Within DFT (PBEsol), B2 CsI is found to have a volume of 46.0 Å³ per atom. In experiments on it, the volume is 47.62 Å³/atom (diffraction).

CuPt-ordered In$_{0.5}$Al$_{0.5}$P (space group R3m, #160) (at 2 GPa) was studied in SevenNet-0 (machine-learned potential), where its volume equals 22.9 Å³ per atom.

Within SevenNet-l3i5 (machine-learned potential), Cs2Mn4Se3S (space group Amm2) (remark: not the ground state; doubtful: it relaxed to a cell whose proportions differ from the given one's by over 8%) is found to have a volume of 24.7 Å³ per atom.

Within r2SCAN meta-GGA, CdP2 (space group Pna21) (-2.4% biaxial strain in the (001) plane) is found to have a volume of 22.8 Å³ per atom. Experiment gives unstrained CdP2 (Pna21) a volume of 23.07 Å³/atom (diffraction).